Calculated properties

r2SCAN+rVV10 gives Tl3CdSbO5 in C2/m a calculated energy band gap of 1.73 eV. r2SCANh gives tetragonal KNaCaSn in No. 129 a calculated energy band gap of 1.46 eV. Experimentally, MnPt (P4/mmm) has a band gap of 0 eV (metallic, no gap). r²SCAN gives MnPt in P4/mmm a calculated energy band gap of 0.00 eV. r²SCAN predicts that Ce3Fe2Al13 in P-4m2 has a calculated energy band gap of 0.00 eV. HSE06 predicts that hexagonal YZn3N3 in No. 194 has a calculated energy band gap of 1.77 eV. PBE predicts that hexagonal Ta5SiC4 in No. 187 (non-spin-polarized) has a calculated energy band gap of 0.00 eV. r²SCAN predicts that NiIr4 in Immm has a calculated energy band gap of 0.00 eV. r2SCAN+U gives Mn3HF5 in Pmn21 a calculated energy band gap of 4.02 eV. HSE06 gives Rb3LiBe4As4 in Cm a calculated energy band gap of 2.15 eV. r2SCAN+U predicts that RbFeOF2 in Ima2 has a calculated energy band gap of 3.06 eV. r2SCAN+rVV10 gives orthorhombic BaVN2Br in No. 20 a calculated energy band gap of 0.92 eV. r2SCAN+rVV10 gives trigonal MnNiPbBi in No. 156 a calculated energy band gap of 0.00 eV. HSE06 predicts that Re3S2Br5 in R3 has a calculated energy band gap of 2.79 eV. HSE06 predicts that hexagonal ScAlCO in No. 186 has a calculated energy band gap of 2.17 eV. HSE06 gives tetragonal BaMgAsH in No. 129 a calculated energy band gap of 1.99 eV. r2SCAN+rVV10 gives Rb4MgI6 in Im-3m a calculated energy band gap of 3.98 eV. HSE06 gives hexagonal Ca3VN3 in No. 176 a calculated energy band gap of 1.68 eV. r²SCAN predicts that hexagonal BaZn2F6 in No. 193 has a calculated energy band gap of 5.37 eV. DD-r2SCANH gives tetragonal CaBeF4 (calcium fluoroberyllate) in No. 141 a calculated energy band gap of 14.32 eV. r²SCAN gives hexagonal VB2N2 in No. 194 a calculated energy band gap of 0.00 eV. Experiment gives Sr3Fe2O5Cl2 (I4/mmm) an optical gap of 2.2 eV (from a Tauc plot that assumes a direct gap, at room temperature, by spectroscopic ellipsometry, on a single crystal). r2SCAN+U gives Sr3Fe2O5Cl2 in I4/mmm a calculated energy band gap of 2.64 eV. HSE06 gives monoclinic BiBO3 (bismuth orthoborate) in No. 14 a calculated energy band gap of 4.37 eV. Measurements on As2Se2S (amorphous) find an optical gap of 1.94 eV. HSE06+D3 predicts that As2Se2S in Cmc21 has a calculated energy band gap of 1.92 eV. r2SCAN+rVV10 gives tetragonal Co2P (dicobalt phosphide) in No. 129 a calculated energy band gap of 0.00 eV.